DFT (PBEsol) predicts that NaLaTe2 (R-3m) has a Θ_D (elastic) of 181.4 K.

GFN1-xTB (tight binding) predicts that Ga3AlIn2N6 (P31m) (uniaxial strain ∥ [1-100]: -3%) has an energy relative to the unstrained structure of 4.690 meV per atom and a stress along the uniaxial loading direction (positive for tension) of -3.575 GPa.

rev-vdW-DF2 gives Sn3PtSe8 (C2/m) (+1% biaxial strain in the (001) plane) a volume of 25.4 A^3/atom.

DFT (PBE) predicts that Bi (Im-3m) has a volume of 31.5 A^3/atom. When Bi (R-3m) is measured, the volume is 35.38 Å³/atom (diffraction).